DFT results

| Compound | Space group | Theory | Remark | Result | measured |
|---|---|---|---|---|---|
| Pd2MnSn | #225 | LAK | - | formation energy from the elements -0.43 eV per atom | - |
| PbFeO(BO3) | #62 | r2SCAN+U | - | incompressibility 72 GPa | - |
| GaCl3 | C2/m | RPBE | it relaxed far from the starting structure | average volume per atom 46.3 Å^3/atom | volume = 29.31 Å³/atom (diffraction) |
| calcium hexaboride (CaB6) | #221 | rVV10 | - | unit-cell edge length a 4.142 angstrom | a = 4.15 Å (CaB6 type (D21)) |